First-principles data

Crystal  Symmetry  Case  Functional  Remark  Result  measured
CuAuCs2TeSe  C2/m, No. 12  (2,2) superlattice  SOGGA  -  CBM effective mass 0.36 mₑ  -
rock-salt SnTe  Fm-3m  -  r²SCAN  -  V/N 32.3 Å³/atom  volume = 31.45 Å³/atom (diffraction)
TaNb5  P-3m1  -  LDA  doubtful: it includes the strain energy of another functional's geometry  ΔEf 0.02 eV atom⁻¹  -
Ca2SiGeO6  Fm-3m, No. 225  (1,1) superlattice  GGA-PBEsol  -  direction-averaged hole mass mh (harmonic mean) 0.878 mₑ; Voigt–Reuss–Hill shear modulus 141.6 GPa; Young's modulus (Voigt–Reuss–Hill average) 347.1 GPa; νH 0.226; polycrystalline P-wave velocity 9.218 km s⁻¹; polycrystalline transverse sound velocity 5.485 km s⁻¹  -
WMoN4  P-6m2, No. 187  (2,2) superlattice  HSE  -  V/N 9.3 Å³/atom  -
Nb2Ti  Cmcm, No. 63  -  r²SCAN  -  near-Fermi-level density of states (DOS, window half-width ≈ 0.4 eV) 1.412 states/eV per atom  -
Ti4CrMoCo2  P4/mmm  1 + 1 superlattice  HSE  -  calculated Eg 0.00 eV  -
Nb6GeSb  P-4m2, No. 115  (2,2) superlattice  LAK  -  near-Fermi-level density of states (DOS, window half-width ≈ 0.4 eV) 0.840 states/eV per atom  -